First-principles data

DFT-PBE gives a sheet of BiSb<sub>3</sub>S<sub>6</sub> an average nearest-neighbor distance ⟨d<sub>NN</sub>⟩ of 2.582 Å, a thickness excluding van der Waals radii of 6.599 Å, a lattice parameter a of 3.915 Å, a cell parameter along the b axis of 7.242 Å and a mean first-shell distance at the S site of 2.855 Å.

DFT (LDA) gives InGaP2 in P-4m2 (on the lattice of InGaAs2) (remark: without LO-TO splitting) a top zone-centre optical mode of 299 cm⁻¹. When unstrained InGaP2 (alloy, F-43m) is measured, the highest zone-centre phonon is 372 cm⁻¹ (infrared transmission).

DFT-PBE predicts that NiCu<sub>3</sub> in Pm-3m, no. 221 has a longitudinal acoustic velocity (polycrystalline average) of 4.986 km/s, a transverse sound velocity v<sub>t</sub> of the polycrystalline aggregate of 2.391 km/s and an elastic Debye temperature θ<sub>D</sub> of 353.0 K.

optB88-vdW predicts that WMo2 in C2/m (+5.4% shear strain between [010] and [001]) has a near-Fermi-level density of states (DOS, window half-width ≈ 0.2 eV) of 0.583 states/eV per atom.

PW91 gives GaVTe4 in P2/m (-1.5% uniaxial strain along [001], other dimensions held) a near-Fermi-level density of states (DOS, window half-width ≈ 0.4 eV) of 0.561 states/eV per atom and a largest atomic spin magnetic moment of 1.579 μB.

PET-OMAD-S+D3(BJ) (machine-learned potential) gives BiI<sub>3</sub> in P-3, no. 147 (+3.6% (0001) biaxial strain, out-of-plane dimension fixed) a ΔE vs. the undeformed cell of 8.677 meV per atom and an average in-plane normal stress (+ tensile, − compressive) of 0.835 GPa.

HSE06@PBE predicts that Bi<sub>3</sub>Te<sub>2</sub>Se in P3m1, no. 156 (remark: doubtful: the gap is so narrow that the bands may be crossed or inverted) has a calculated smallest direct gap of 0.102 eV.

PBEsol+D3 predicts that Al4Se3S in P3m1 has a single-crystal elastic constant C13 of 14.54 GPa, a single-crystal elastic constant C33 of 45.04 GPa and a single-crystal elastic constant C44 of 11.78 GPa.

AM05 gives a sheet of HfSnS<sub>4</sub> a calculated smallest direct gap of 0.959 eV.

DFT-PBEsol predicts that ordered Ge<sub>0.5</sub>Si<sub>0.5</sub>O<sub>2</sub> in P2, no. 3 (lattice fixed to that of SnSiO<sub>4</sub>) has an average nearest-neighbor distance ⟨d<sub>NN</sub>⟩ of 1.666 Å and a mean first-shell distance at the Ge site of 1.921 Å.

PET-MAD-S 1.6 (machine-learned potential) gives BiSbS3 in C2 (remark: doubtful: it relaxed to a cell whose proportions differ from the given one's by over 8%) a volume per atom of 28 Å³ per atom.

HSE06@PBE predicts that SnSi11 in Cm (+1.5% biaxial strain in the (001) plane) (remark: doubtful: the step to a band edge, which was taken from another method's bands, may not hold here) has a calculated bandgap of 0.7 eV.

DFT-PBEsol gives WTiSi<sub>2</sub> in Pmc2<sub>1</sub>, no. 26 (under uniaxial strain of -1% in the [001] direction) a volume per atom of 14 Å³ per atom.

optB88-vdW predicts that AsGa<sub>2</sub>BN<sub>4</sub> in Pm, no. 6 (lattice fixed to that of InGa<sub>2</sub>BN<sub>4</sub>) has a reciprocal of the direction-averaged inverse hole effective mass of 0.892 m0.

PBE+D3(BJ) gives ordered In<sub>0.5</sub>Al<sub>0.5</sub>Sb in P-4m2, no. 115 (under uniaxial strain of +1% in the [100] direction) a volume per atom of 32 Å³ per atom.

DFT-PBEsol predicts that TaNbO4 in Cmmm (at 6 GPa) has a near-Fermi-level density of states (DOS, window half-width ≈ 0.2 eV) of 0.448 states/eV per atom.

DFT-PBEsol predicts that YBi<sub>2</sub>O<sub>4</sub>Cl in P4/mmm, no. 123 has a volume per atom of 17 Å³ per atom. Measurements on it find a volume of 16.46 Å³/atom (diffraction).

GW (G0W0@PBEsol) predicts that rutile (TiO<sub>2</sub>) (under biaxial strain of +1% in the (001) plane) has a calculated bandgap of 3.2 eV. Experiment gives unstrained TiO2 (rutile, P42/mnm) a band gap of 3.03 eV (direct forbidden).

GFN1-xTB (tight binding) gives GeSi3 in R3m (-2.4% uniaxial strain along [0001]) (remark: doubtful: the gap is so narrow that the bands may be inverted) a reciprocal of the direction-averaged inverse hole effective mass of 0.371 m0.

DFT-PBE gives Cu<sub>2</sub>H<sub>2</sub>OS in Pm, no. 6 (under biaxial strain of -1.6% in the (001) plane) a volume per atom of 12 Å³ per atom.

DFT-PBEsol gives TaPtGe in P4/nmm, no. 129 (6 GPa) a calculated bandgap of 0.0 eV.

AM05 gives TlVC2 in R3m (remark: doubtful) a reciprocal of the direction-averaged inverse hole effective mass of 0.585 m0.

DFT (LDA) gives ordered Sc<sub>0.5</sub>Al<sub>0.5</sub>N in R-3m, no. 166 a low-frequency dielectric constant of 31.

DFT-PBEsol gives SrRuO<sub>3</sub> in Imma, no. 74 a formation enthalpy of -1.9 eV atom⁻¹.

PET-OMat-S (machine-learned potential) predicts that Al2PAs in R3m has a volume per atom of 22 Å³ per atom.

DFT (LDA) gives Ge<sub>2</sub>C in P3m1, no. 156 (lattice fixed to that of Si<sub>2</sub>C) a near-Fermi-level density of states (DOS, window half-width ≈ 0.4 eV) of 0.129 states/eV per atom.

rev-vdW-DF2 predicts that ordered Sn<sub>0.5</sub>Ge<sub>0.5</sub>Se<sub>2</sub> in P-3m1, no. 164 (remark: doubtful) has a near-Fermi-level density of states (DOS, window half-width ≈ 0.2 eV) of 0.267 states/eV per atom.

DFT-PBE predicts that Cd3ZnSSe3 in Pm (+1.6% biaxial strain in the (001) plane) has a volume per atom of 28 Å³ per atom.

DFT-PBE predicts that Ba<sub>2</sub>MnSnO<sub>6</sub> in P-3m1, no. 164 (under uniaxial strain of -0.5% in the [0001] direction) has a calculated bandgap of 1.6 eV.

DFT-PBEsol gives ordered Hf<sub>0.25</sub>Zr<sub>0.75</sub>O<sub>2</sub> in Amm2, no. 38 (under biaxial strain of -2% in the (001) plane) a volume per atom of 11 Å³ per atom.

PET-MAD-S 1.6 (machine-learned potential) gives ordered Cd<sub>0.5</sub>Zn<sub>0.5</sub>Se in Pmc2<sub>1</sub>, no. 26 a volume per atom of 26 Å³ per atom.

DFT-r2SCAN predicts that ordered MgSn<sub>0.5</sub>Si<sub>0.5</sub>O<sub>3</sub> in R3, no. 146 (under biaxial strain of -1.5% in the (0001) plane) has an effective mass of electrons of 0.41 m0.